Computed values

With DFT-r2SCAN, we obtain for Sr3LaCu2O8 [Amm2] a calculated band gap E_g of 0.00 eV.
Calculations on AlNbTe2 [P-3m1] with DFT-PBEsol yield a calculated band gap E_g of 0.00 eV.
Calculations on CsBaSrLaMg8Al8N16 [I-4] with DD-r²SCANH with spin-orbit coupling yield a calculated band gap E_g of 4.11 eV.
Calculations on stannite copper cadmium germanium selenide [I-42m] with DFT-HSE06 yield a calculated band gap E_g of 0.93 eV. In experiments on it, the band gap is 1.2 eV (tetragonal stannite, single crystal, 300 K, optical absorption).
Calculations on Ti5Nb3SnO [C2221] with DFT-PBEsol yield a calculated band gap E_g of 0.00 eV.
With DFT-HSE06, we obtain for Ru11TcO47Br [P1] a calculated band gap E_g of 2.80 eV.
With TASK, we obtain for bridgmanite (magnesium metasilicate) a calculated band gap E_g of 8.25 eV. In experiments on MgSiO3 (enstatite, Pbca), the band gap is 8.8 eV (300 K, normal-incidence specular reflectance).
With G0W0 with spin-orbit coupling, we obtain for Ag2Hg2SiSe2S3 [C2] a calculated band gap E_g of 1.35 eV.
With DFT-HSE06, we obtain for NdTaO4 [P21/c] (remark: 4f levels left out) a calculated band gap E_g of 5.20 eV.
With DFT-HSE06, we obtain for Mg2HfTe4 [Cmmm] a calculated band gap E_g of 0.67 eV.
Calculations on Ac2MgHfSe6 [P2_1/c] with DFT-HSE06 yield a calculated band gap E_g of 2.37 eV.
With r²SCANh, we obtain for Na4RuIr3Si4 [P-42m] a calculated band gap E_g of 0.00 eV.